First-principles data

DyPdSb (Pnma); r2SCAN; volume 22.0 Å³/atom
Pt4Ge (I4/m); r2SCAN; volume 15.5 Å³/atom
LiIr2Si (Fm-3m); BEEF-vdW; volume 12.3 Å³/atom
Hf4AgB6Bi (P3m1); PBEsol; volume 12.9 Å³/atom
Mn5FeN2 (Cmmm); r2SCAN; volume 11.7 Å³/atom
La2Tl5Sn3 (Cmmm); r2SCAN; volume 28.8 Å³/atom
CuGeO3 (Pmmn); r²SCAN+U+rVV10; volume 12.6 Å³/atom; vs observed: CuGeO3 (Pmma): volume 11.98 Å³/atom (diffraction)
Ca3(BO3)P (P6_3/mmc); r2SCAN; volume 16.4 Å³/atom
Nb5As6 (P6_3/mmc); r2SCAN; volume 18.2 Å³/atom
Ti8Sb6Se9S16 (P1); r²SCAN+rVV10; volume 23.6 Å³/atom
MoO3 (I-42d); r²SCAN+U; volume 16.9 Å³/atom; vs observed: MoO3 (Pnma): volume 12.69 Å³/atom (diffraction)
K4NaInS4 (I222); r²SCAN+rVV10; volume 28.8 Å³/atom
SiS2 (P4_2/nmc); r2SCAN; volume 27.9 Å³/atom; vs observed: SiS2 (I-42d): volume 21.34 Å³/atom (diffraction)
Hf3C2Te (P63/mmc); r2SCAN; volume 15.8 Å³/atom
BaRuO3 (P6_3/mmc); r2SCAN; volume 14.5 Å³/atom; vs observed: BaRuO3 (R-3m): volume 13.78 Å³/atom (diffraction)
Cu3HfTa3O11 (P63/m); r²SCAN+U; volume 11.9 Å³/atom
Ba2AgO3 (Immm); r²SCAN+rVV10; volume 17.9 Å³/atom
CsGaSe2 (C2/c); r2SCAN; volume 35.0 Å³/atom
Ba2Sr2Ni8V7MoO32 (P1); r²SCAN+U; volume 12.2 Å³/atom
TaS5 (P2_1/m); r²SCAN+D4; volume 21.6 Å³/atom
Ag7(SeO4)4 (Pm); r2SCAN; volume 14.6 Å³/atom
La3NiAlS7 (P63); r2SCAN; volume 22.7 Å³/atom
Sc12Co2OsSi2Sb (Immm); r2SCAN; volume 20.3 Å³/atom
Ti5In2B8 (P-3m1); r2SCAN; volume 10.9 Å³/atom